Computed values

MACE-MPA-0 (machine-learned potential) run on cubic uranium arsenide (space group Pm-3m, #221) finished: formation energy = -0.56 eV per atom [experiment: UAs (Fm-3m): formation enthalpy -234.3 kJ/mol (298 K)]
BEEF-vdW run on orthorhombic intermetallic RePd4Ag (space group Pmmm, #47) finished: volume = 15.8 Å³ per atom
r²SCAN+rVV10 run on NbMn2Te6 (space group C2/m) finished: density of states within about 0.2 eV of the Fermi level = 0.555 states/eV per atom, spin polarisation near the Fermi level = 3.57 %, largest spin moment on one atom = 3.321 μB
rev-vdW-DF2 run on Ni2Se3S (space group C2/m), C2/m order with 33% unlike pairs finished: formation energy = -0.33 eV per atom
v2-sregTM run on orthorhombic intermetallic Ti2Ag (space group Fmmm, #69) finished: density of states within about 0.4 eV of the Fermi level = 0.769 states/eV per atom
BEEF-vdW run on hexagonal cesium zinc phosphide CsZnP (space group P-6m2, #187) finished: bulk modulus = 32 GPa
PBE0 run on α-lithium nitride, under biaxial strain of +2.4% in the (0001) plane finished: calculated band gap = 2.58 eV [experiment: unstrained Li3N (P6/mmm): band gap 2.2 eV (300 K)]
GFN1-xTB (tight binding) run on cubic titanium disulfide (space group Pa-3, #205) finished: density of states within about 0.4 eV of the Fermi level = 1.791 states/eV per atom, shear modulus (Hill average) = 64.62 GPa, Young's modulus (Hill average) = 158.2 GPa, energy relative to the C2/m structure = -81.82 meV/atom, Poisson's ratio (Hill average) = 0.224, longitudinal speed of sound in a polycrystal = 6.962 km/s
LDA (VWN) run on PuAl3 (space group Pm-3m) finished: density of states within about 0.4 eV of the Fermi level = 1.101 states/eV per atom, largest spin moment on one atom = 4.859 μB
BEEF-vdW run on Mg4RuAg3 (space group P4/mmm) finished: calculated band gap = 0.00 eV
PET-MAD-S 1.6 (machine-learned potential) run on trigonal Zn2Hg2SSe3 (space group P3m1, #156), under biaxial strain of +1.6% in the (0001) plane finished: volume = 25.7 Å³ per atom
r²SCAN run on trigonal Mg2Hg4SSe5 (space group P3m1, #156), under biaxial strain of -3% in the (0001) plane finished: energy relative to the unstrained cell = 13.29 meV/atom, mean in-plane stress, positive in tension = -2.525 GPa
vdW-DF2 run on tetragonal intermetallic Fe2CoPd (space group I4/mmm, #139) finished: formation energy = 0.05 eV per atom
PET-OMat-S (machine-learned potential) run on orthorhombic intermetallic TiCo2CuAl2 (space group Amm2, #38) (remark: without LO-TO splitting) finished: highest zone-center phonon frequency = 331 cm⁻¹
MACE-MPA-0 (machine-learned potential) run on Pt3SnSb2 (space group Cmcm) finished: lowest optical phonon at the zone centre (negative if imaginary) = 49.07 cm⁻¹
OFR2 run on rhombohedral chromium gallium nitride Cr2GaN (space group R3m, #160) finished: density of states within about 0.2 eV of the Fermi level = 0.735 states/eV per atom, mean Fermi velocity = 2.130 10⁵ m/s, spin polarisation near the Fermi level = 29.30 %, largest spin moment on one atom = 2.286 μB [experiment: Cr2GaN (P63/mmc): ordered moment 1.56 μB (for Cr, 6 K, neutron powder diffraction)]